| compound | symmetry | observed | method | result |
|---|---|---|---|---|
| Cd$_6$Hg$_3$S$_8$ | C2 | - | r2SCAN+rVV10 | magnetic moment 0.00 Bohr magnetons per atom |
| TaEu$_2$K$_3$O$_6$ | C2/m | - | PBE | average volume per atom 16.4 A^3/atom |
| lutetium tantalate | I4$_1$/a | - | r2SCANh | magnetic moment 0.00 Bohr magnetons per atom |
| NaLuW2O8 | P2 | - | r²SCAN | formation enthalpy -2.71 eV atom⁻¹ |
| Pt$_2$Mg$_3$LiAs | Cmme | - | r²SCAN | magnetic moment 0.00 Bohr magnetons per atom |
| InCo$_3$Y$_2$ | P6$_3$/mmc | - | r²SCAN | magnetic moment 0.66 Bohr magnetons per atom |
| ZnNi$_6$Mo | Pmm2 | - | r²SCAN | formation enthalpy -0.05 eV atom⁻¹ |
| W2MnFe | P4/mmm | - | r²SCAN | average volume per atom 13.8 A^3/atom |
| GaY | Cmcm | formation enthalpy -140 kJ/mol (powder, high-temperature direct synthesis calorimetry) | r²SCAN | formation enthalpy -0.76 eV atom⁻¹ |
| LaGaGe2 | P-3m1 | - | r²SCAN | magnetic moment 0.00 Bohr magnetons per atom |
| HfMgF$_6$ | Fm$\bar{3}$m | - | HSE06 | computed electronic band gap 9.71 eV |
| Ni$_2$Na$_3$SbO$_6$ | Fddd | - | r²SCAN | largest altermagnetic band splitting 0.21 eV; average altermagnetic spin splitting 0.025 eV; E(lowest non-altermagnetic order) − E(lowest altermagnetic order) 4.3 meV per magnetic atom |
| Ni2PdCl6 | P2/c | - | PBE | ρ 3.28 g/cm3; formation energy ΔE$_{cp}$ relative to the most competing phases 67 meV per atom; atomization energy per atom 2.99 eV atom⁻¹ |
| AgInSn2S6 | P-31m | - | HSE06 | average volume per atom 23.4 A^3/atom |
| Ga$_3$Ni$_2$Li$_3$O$_8$ | R$\bar{3}$m | - | r²SCAN | largest site-resolved magnetic moment 1.57 Bohr magnetons; spontaneous magnetization 0.00 T; energetic preference for ferromagnetism over the lowest-lying alternative ordering -192 meV per magnetic atom |
| infinite-layer SrFeO2 | P4/mmm | volume 13.84 Å³/atom (diffraction) | HSE06 | average volume per atom 13.8 A^3/atom |